- BaMn2Ge2O7 (Cmcm, #63): DFT-r2SCAN formation enthalpy -2.15 eV per atom
- ThRh2Ge2 (I4/mmm, #139): DFT-r2SCAN formation enthalpy -0.92 eV per atom
- Na2PbPoSe4 (Cmmm, #65): r2SCAN+rVV10 formation enthalpy -0.70 eV per atom
- Tl2Te3 (Pnma): DFT-r2SCAN formation enthalpy -0.22 eV per atom [experimental value: Tl2Te3 (C2/c): formation enthalpy -90.2 kJ/mol (at 298 K, by electromotive force measurements)]
- LiBCl4 (P-42c): r2SCAN+rVV10 formation enthalpy -1.46 eV per atom
- Ba3Bi2ThO9 (Cc, #9), treated as non-magnetic: DFT-r2SCAN formation enthalpy -2.54 eV per atom
- LiSr2CuP2 (Pmmn, #59): DFT-r2SCAN formation enthalpy -1.04 eV per atom
- Na3BP2 (R-3c, #167): r2SCAN+rVV10 formation enthalpy -0.45 eV per atom
- KBi (Pmma): r2SCAN+rVV10 formation enthalpy -0.46 eV per atom
- Sr2Ca2SbBr5 (Immm, #71): r2SCAN+rVV10 formation enthalpy -2.10 eV per atom
- CsTlO2 (I4/mcm, #140): DFT-r2SCAN formation enthalpy -0.91 eV per atom
- TaO2I (Cmcm, #63): vdW-DF-cx formation enthalpy -2.20 eV per atom
- NaScS2 (Fd-3m): DFT-r2SCAN formation enthalpy -2.00 eV per atom
- beryllium telluride (F-43m, #216): DFT-r2SCAN formation enthalpy -0.47 eV per atom
- lithium tetrasilicate (P2, #3): r2SCAN+rVV10 formation enthalpy -2.90 eV per atom
- scandium carbodiimide (C2/m, #12): r2SCAN+rVV10 formation enthalpy -0.89 eV per atom
- AgI3 (P-6m2, #187): DFT-r2SCAN formation enthalpy -0.08 eV per atom
- In2ZrBr6 (Fm-3m, #225): r2SCAN+rVV10 formation enthalpy -1.22 eV per atom
- Cs2LiInF6 (Fm-3m, #225): DFT-HSE06 formation enthalpy -2.83 eV per atom
- NaNdTi2O6 (Pmc21, #26): DFT-r2SCAN formation enthalpy -3.32 eV per atom
- rutile TiO2 (P42/mnm): DFT-HSE06 formation enthalpy -3.18 eV per atom [experimental value: formation enthalpy -945 kJ/mol (rutile, 298 K)]
- CsK2As7P4 (P-1): r2SCAN+rVV10 formation enthalpy -0.33 eV per atom
- La3V2N6 (I4/mmm, #139): DFT-r2SCAN formation enthalpy -1.53 eV per atom
- Pt3Al5Si (C2/c, #15): DFT-r2SCAN formation enthalpy -0.91 eV per atom
- rutile tin dioxide: DFT-HSE06 formation enthalpy -1.69 eV per atom [experimental value: formation enthalpy -2.006 eV/atom (rutile)]
- KLi2ThP2 (P-3m1, #164): r2SCAN+rVV10 formation enthalpy -0.95 eV per atom
- LaCoGe (P4/nmm, #129): DFT-PBEsol formation enthalpy -0.64 eV per atom
- Cs3LaI4Br2 (P21/c): r2SCAN+rVV10 formation enthalpy -1.88 eV per atom
- PdPo (P63/mmc): DFT-r2SCAN formation enthalpy -0.28 eV per atom
- MnCuAs2 (P-3m1, #164): DFT-r2SCAN formation enthalpy -0.19 eV per atom
- Na2SnO3 (C2/m): DFT-r2SCAN formation enthalpy -1.93 eV per atom [experimental value: Na2SnO3 (phase not stated): formation enthalpy -1154 kJ/mol]
- NaPtGa2 (Fm-3m, #225): DFT-r2SCAN formation enthalpy -0.39 eV per atom